Simulation summary

Calculations on the neutral V<sub>C</sub> defect (site 1 of 2) in trigonal Si<sub>2</sub>CGe [P3m1, No. 156] (supercell of 32 atoms) with DFT-LDA (remark: doubtful) yield a density of states within about 0.4 eV of the Fermi level of 0.205 states/eV per atom.
In experiments on MnBi (P63/mmc), the ordered moment is 3.5 μB (single crystal, for Mn, 300 K, single-crystal neutron diffraction). Calculations on hexagonal Mn-Bi compound MnBi [P6<sub>3</sub>/mmc, No. 194] with rev-vdW-DF2 yield a density of states within about 0.2 eV of the Fermi level of 0.515 states/eV per atom, a mean Fermi velocity of 5.199 10⁵ m/s, a spin polarisation near the Fermi level of 1.93 % and a largest spin moment on one atom of 3.434 μB.
With PET-MAD-S 1.6 (machine-learned potential), we obtain for monoclinic InGa<sub>2</sub>Al<sub>3</sub>PN<sub>5</sub> [Cm, No. 8] an energy of formation of -0.75 eV per atom.
Experiment gives Cu (Fm-3m) a mean surface energy of 1.67 J/m². Calculations on a cubic Cu(111) slab [Fm-3m, No. 225] (16.4-Å-thick slab) with MACE-MPA-0 (machine-learned potential) yield a surface energy of 1.23 J/m².
In the lab, In0.75Ga0.25P (P63mc) shows a band gap of 1.6 eV (nanostructure, 10 K, photoluminescence assigned to band-to-band emission). With PW91, we obtain for In3GaP4 [Amm2] a calculated widest gap near the Fermi level of 0.603 eV and a calculated gap between filled and empty levels of 0.603 eV.
Calculations on a trigonal In<sub>2</sub>AlP<sub>2</sub>Sb(11-20) slab [P-3m1, No. 164] (3.8-Å-thick slab) with DFT (PBEsol) yield a work function of 4.70 eV.
With HSEsol, we obtain for rhombohedral yttrium titanium tin oxide Y<sub>4</sub>Ti<sub>3</sub>SnO<sub>14</sub> [R-3m, No. 166] a calculated band gap of 4.62 eV.
Calculations on the N<sub>O</sub> defect (site 1 of 2) in Rh2O3(II)-type In<sub>2</sub>O<sub>3</sub> (site fraction 1/24) with DFT (PBE) yield a net spin moment of the cell of 1 μB and a largest spin moment on one atom of 0.678 μB.
Calculations on a two-dimensional crystal of monoclinic tin platinum sulfide SnPtS<sub>4</sub> [C2/m, No. 12] (thickness 1 layer) with DFT-LDA yield a calculated band gap of 1.11 eV.
Calculations on HfSn3O8 [P2/m] with DFT (PBE) yield a lattice constant a of 4.838 Å, a lattice constant b of 3.231 Å, a lattice constant c of 9.671 Å and a β of the conventional cell of 90.22 °.
With PBE+D3(BJ), we obtain for the (100) surface of LaAlO3 [I4/mcm] (5.4 Å film) an ionization potential of 5.66 eV.
With PBE+D3(BJ), we obtain for the neutral V<sub>Zr</sub> defect in monoclinic ordered Zr<sub>0.5</sub>Ti<sub>0.5</sub>SeTe [P2/m, No. 10] (-0.8% biaxial strain in the (001) plane of the ordered structure, 24-atom supercell, referenced to the pure elements) a defect formation energy of 4.70 eV.
Calculations on a two-dimensional crystal of rhombohedral WSTe [R3m, No. 160] (2-layer slab) with HSE06@PBE yield a calculated smallest direct gap of 1.069 eV.
Calculations on orthorhombic Ti-Ta-Al compound TiTaAl<sub>4</sub> [Amm2, No. 38] with DFT (PBE) yield a density of states within about 0.4 eV of the Fermi level of 0.430 states/eV per atom.
With RPBE, we obtain for a two-dimensional crystal of BiSbSe<sub>3</sub> (remark: doubtful) an electron affinity of 4.82 eV.
Calculations on a monoclinic yttrium scandium niobium oxide Y<sub>2</sub>ScNbO<sub>7</sub>(010) slab [Cm, No. 8] (9.6-Å-thick slab) with DFT (PBE) yield a surface energy of 1.16 J/m².